Calculated properties

* molybdenum phosphide in P-6m2, #187: PBEsol (ρλ)_ab 12.31 10⁻¹⁶ Ω m², bulk resistivity × MFP, c direction 8.870 10⁻¹⁶ Ω m²
* bct tin in I4/mmm, #139: WC (ρλ)_ab 5.707 10⁻¹⁶ Ω m², bulk resistivity × MFP, c direction 6.592 10⁻¹⁶ Ω m²
* rock-salt SnAs in Fm-3m, +1% uniaxial strain along [001]: PBEsol (ρλ)_ab 9.329 10⁻¹⁶ Ω m², bulk resistivity × MFP, c direction 9.177 10⁻¹⁶ Ω m², total energy per atom referenced to zero strain 1.065 meV per atom, uniaxial stress (+ tensile, − compressive) 1.471 GPa
* HfNbC2 in R-3m, on the lattice of HfZrC2: PBEsol (ρλ)_ab 11.41 10⁻¹⁶ Ω m², bulk resistivity × MFP, c direction 10.11 10⁻¹⁶ Ω m²
* TiCd in P4/nmm, +1% biaxial strain in the (001) plane: r2SCAN (ρλ)_ab 14.04 10⁻¹⁶ Ω m², bulk resistivity × MFP, c direction 20.10 10⁻¹⁶ Ω m², half-trace of the in-plane stress tensor (compression negative) 1.599 GPa
* titanium in Fm-3m, #225, +1.6% biaxial strain in the (111) plane: r2SCAN (ρλ)_ab 6.027 10⁻¹⁶ Ω m², bulk resistivity × MFP, c direction 6.460 10⁻¹⁶ Ω m², total energy per atom referenced to zero strain 6.188 meV per atom, half-trace of the in-plane stress tensor (compression negative) 3.416 GPa
* fluorite-type lutetium dihydride, +2.25% biaxial strain in the (001) plane: LDA (ρλ)_ab 13.46 10⁻¹⁶ Ω m², bulk resistivity × MFP, c direction 14.29 10⁻¹⁶ Ω m², total energy per atom referenced to zero strain 4.794 meV per atom, half-trace of the in-plane stress tensor (compression negative) 3.602 GPa
* hcp magnesium, at 8 GPa: r2SCAN (ρλ)_ab 11.01 10⁻¹⁶ Ω m², bulk resistivity × MFP, c direction 9.888 10⁻¹⁶ Ω m²
* Mo<sub>2</sub>Ta in I4/mmm, #139: r2SCAN (ρλ)_ab 8.732 10⁻¹⁶ Ω m², bulk resistivity × MFP, c direction 10.58 10⁻¹⁶ Ω m²
* MoCu in P4/mmm: r2SCAN (ρλ)_ab 4.947 10⁻¹⁶ Ω m², bulk resistivity × MFP, c direction 12.30 10⁻¹⁶ Ω m²
* Ta2Mo2CN in I-4m2: PBEsol (ρλ)_ab 12.67 10⁻¹⁶ Ω m², bulk resistivity × MFP, c direction 11.50 10⁻¹⁶ Ω m², ν (Hill average) 0.264, isotropic aggregate V<sub>P</sub> 6.219 km/s, isotropic aggregate V<sub>S</sub> 3.520 km/s, θ<sub>D</sub>^el 501.4 K
* Rh<sub>2</sub>AgRu in P3m1, #156, on the lattice of RuAgCu2: r2SCAN (ρλ)_ab 5.118 10⁻¹⁶ Ω m², bulk resistivity × MFP, c direction 9.709 10⁻¹⁶ Ω m²
* TiNb2CN2 in I4/mmm: PBEsol (ρλ)_ab 5.294 10⁻¹⁶ Ω m², bulk resistivity × MFP, c direction 26.37 10⁻¹⁶ Ω m², ν (Hill average) 0.264, isotropic aggregate V<sub>P</sub> 8.412 km/s, isotropic aggregate V<sub>S</sub> 4.764 km/s, θ<sub>D</sub>^el 723.0 K
* RhNb in P4/mmm, #123: r2SCAN (ρλ)_ab 5.839 10⁻¹⁶ Ω m², bulk resistivity × MFP, c direction 5.687 10⁻¹⁶ Ω m²
* Be in P63/mmc: PBEsol (ρλ)_ab 17.71 10⁻¹⁶ Ω m², bulk resistivity × MFP, c direction 25.60 10⁻¹⁶ Ω m², ν (Hill average) 0.052, isotropic aggregate V<sub>P</sub> 13.27 km/s, isotropic aggregate V<sub>S</sub> 9.123 km/s, θ<sub>D</sub>^el 1489 K; vs experiment: Poisson's ratio = 0.08 (I-70-A optical grade), longitudinal speed of sound = 12.89 km/s (polycrystal, 295 K), transverse speed of sound = 8.88 km/s (polycrystal, 295 K), Debye temperature = 980 K (calorimetric, heat capacity fit)
* Ag<sub>2</sub>Sc in I4/mmm, #139, on the lattice of ScCu2: PBEsol (ρλ)_ab 13.19 10⁻¹⁶ Ω m², bulk resistivity × MFP, c direction 17.56 10⁻¹⁶ Ω m²